DFT results

Crystal & Space group & Case & Theory & Calculated smallest direct gap [eV] & expt. \\
\hline
zincblende boron phosphide & - & [111] axis strained uniaxially by -2% & GW (G0W0 from PBE) & 4.086 & BP (F-43m): smallest direct gap 4.25 eV (film, photo- and electroreflectance) \\
NaNCO & R3m & +1.5% (0001) biaxial strain & mBJ & 7.697 & - \\